| formula | symmetry | case | theory | remark | result | experimental value |
|---|---|---|---|---|---|---|
| TiSnS₄ | C2/m | - | PBE+D3(BJ) | - | lowest zone-center optical phonon frequency (negative if imaginary) -91.11 1/cm | - |
| ordered Cd₀.₅Zn₀.₅Te | R3m | neutral Teᵢ, 28-atom supercell, referenced to the pure elements | PBE+D3(BJ) | doubtful: it includes the strain energy of another functional's geometry | defect formation energy 1.61 eV | - |
| C | R3̄m | - | r2SCAN+rVV10 | - | a-axis lattice constant 2.455 Å; unit-cell edge length c 20.52 Å | - |
| Ga₄PN₃ | P4̄3m | Sb_N, 1 in every 12 substituted | MACE-MPA-0 (machine-learned potential) | - | energy of substitution 1.82 eV | - |
| 3R-CuInO₂ | - | Co_In, 1 in every 7 substituted | r2SCAN meta-GGA | - | total spin moment per cell 4 Bohr magnetons; maximum atom-resolved spin moment 2.884 Bohr magnetons | - |
| tetragonal BaO₂ (001) surface | I4/mmm | 3.5 Å thin film | GGA-PBE | - | CBM depth below vacuum 1.48 eV | - |
| ordered Sc₀.₇₅Al₀.₂₅N | I4/mmm | O_N (next to 1 Al and 5 Sc), 1 in every 16 substituted | GGA-PBE | doubtful | energy of substitution -2.87 eV | - |
| MnPSe3 | R-3 | sheet, 2 layers | rev-vdW-DF2 | not the ground state | calculated band gap 0.00 eV | bulk MnPSe3 (R-3): band gap = 2.5 eV |
| Bi4SbAs3Se6Te6 | Pm | - | PET-OMat-S+D3(BJ) (machine-learned potential) | - | ΔEf -0.21 eV/atom | - |
| ordered Sn₀.₅Ge₀.₅ (010) surface | Imm2 | film thickness: 6.6 Å, termination: H | GGA-PBE | - | ionization potential 4.62 eV | - |
| YMn₆Sn₂Ge₄ | P6̄m2 | - | MACE-MPA-0 (machine-learned potential) | - | mean atomic volume 16.0 Å3/atom | - |
| eta-AuSn₄ (110) surface | Ccce | 11.5 Å thin film | r2SCAN+rVV10 | doubtful: it includes the strain energy of another functional's geometry | surface energy σ 0.62 J m-2 | - |
| Pb₃SeTe₂ (112̄0) surface | P3̄m1 | 9.1 Å thin film | HSE06@PBE | - | CBM depth below vacuum 3.68 eV | - |
| SrF₂ | - | (111) surface slab, ≈10-Å-thick layer | HSE06 hybrid DFT | - | ionization potential 9.25 eV | - |
| AgAl (112̄0) surface | P6̄m2 | 7.3 Å thin film | GGA-PBEsol | doubtful | density of states within about 0.2 eV of the Fermi energy 0.304 states/eV per atom | - |
| MnP-type NiSi (100) surface | - | 7.8 Å thin film | revPBE | - | E_vac − EF 4.75 eV | NiSi (Pnma): work function = 4.7 eV |
| marcasite-type NiAs₂ (001) surface | - | 8.9 Å thin film | GGA-PBEsol | - | calculated band gap 0.00 eV | bulk NiAs2 (β, rammelsbergite, marcasite type, Pnnm): band gap = 0.05 eV (ceramic, thermal gap, approximate, from data at 400-500 K, resistivity vs temperature) |
| GaBN₂ | R3m | - | HSE06@PBE | - | calculated band gap 4.12 eV | - |
| Hg₂SO₄ | P2/c | neutral V_O (site 1 of 2), 28-atom supercell, referenced to the pure elements | DFT-LDA | doubtful: it includes the strain energy of another functional's geometry | defect formation energy 2.81 eV | - |
| NbMo (010) surface | Cmmm | 9.1 Å thin film | PET-OMat-S (machine-learned potential) | - | surface energy σ 2.38 J m-2 | - |
| ordered Hf₀.₅Zr₀.₅Si | Pmc2₁ | - | SevenNet-0 (machine-learned potential) | - | compression modulus 144 GPa | - |
| Bi₂Sb₂SeTe₅ | - | Sn_Sb (next to 1 Se and 5 Te) in a sheet, 1 in every 4 substituted | GGA-PBEsol | - | energy of substitution -0.02 eV | - |
| D019 Ti₃Sn (0001) surface | P6₃/mmc | 9.5 Å thin film | AM05 | - | E_vac − EF 3.90 eV | - |
| Al₃BAs₄ | P4̄3m | - | GGA-PBE | - | polycrystalline P-wave velocity 6.054 km/s; polycrystalline transverse sound velocity 3.546 km/s; Debye temperature from elastic constants 424.5 K | - |